DFT results

| Compound | Symmetry | System | Functional | Remark | Result | expt. |
|---|---|---|---|---|---|---|
| IrN2 | P21/c | +0.5% uniaxial strain along [010] | GLLB-SC | - | hole mass (harmonic mean over directions) 0.444 m_e | - |
| SeS$_2$ (selenium disulfide) | Pa$\bar{3}$, no. 205 | - | rev-vdW-DF2 | - | density of states within about 0.4 eV of the Fermi level 0.422 states/eV per atom; energy relative to the R-3m structure 218.4 meV/atom | - |
| Sc-Ir-In compound Sc$_5$IrIn$_4$ | P4/mmm, no. 123 | - | MACE-MPA-0 (machine-learned potential) | - | formation energy -0.56 eV per atom | - |
| C49 zirconium disilicide | - | - | PET-MAD-S 1.6 (machine-learned potential) | - | volume 16.7 Å³ per atom | volume 16.79 Å³/atom (diffraction) |
| potassium tin arsenide KSnAs | P6$_3$mc, no. 186 | -1% biaxial strain in the (10-10) plane | DFT-PBEsol | - | volume 30.5 Å³ per atom | unstrained KSnAs (P63mc): volume 31.21 Å³/atom (diffraction) |
| YCoZn4 | F-43m | at 5 GPa | optPBE-vdW | doubtful: the gap is so narrow that the bands may be inverted | hole mass (harmonic mean over directions) 0.166 m_e | - |
| 2H-niobium disulphide | P6$_3$/mmc, no. 194 | started as trigonal prismatic (2H) | DFT (r2SCAN) | doubtful: it includes the strain energy of another functional's geometry | formation energy -1.22 eV per atom | NbS2 (phase not stated): formation enthalpy -356 kJ/mol (298.15 K) |
| barium lead titanium oxide BaPbTi$_2$O$_6$ | Amm2, no. 38 | at 20 GPa | DFT-PBEsol | - | computed smallest direct gap 1.861 eV | - |
| C$_2$H$_7$N$_3$Se$_2$ | P$\bar{1}$, no. 2 | - | DFT (r2SCAN) | doubtful | mean electronic relative permittivity 4.716; long-wavelength refractive index (mean over directions) 2.172 | - |
| WInO4 | Cmmm | +1% uniaxial strain along [010] | DFT-PBEsol | - | density of states within about 0.2 eV of the Fermi level 0.222 states/eV per atom; energy relative to the unstrained cell 0.879 meV/atom; uniaxial stress, positive in tension 2.558 GPa | - |
| tungsten molybdenum oxide WMoO$_6$ | R3m, no. 160 | -0.5% biaxial strain in the (0001) plane | DFT (r2SCAN) | - | volume 14.1 Å³ per atom | - |
| Mg$_2$Cu$_4$SiGeS$_6$Se$_2$ | Cm, no. 8 | at 15 GPa | DFT (r2SCAN) | - | longest distance from Mg to its first shell of neighbours 2.507 Å; change in volume -14.94 % | - |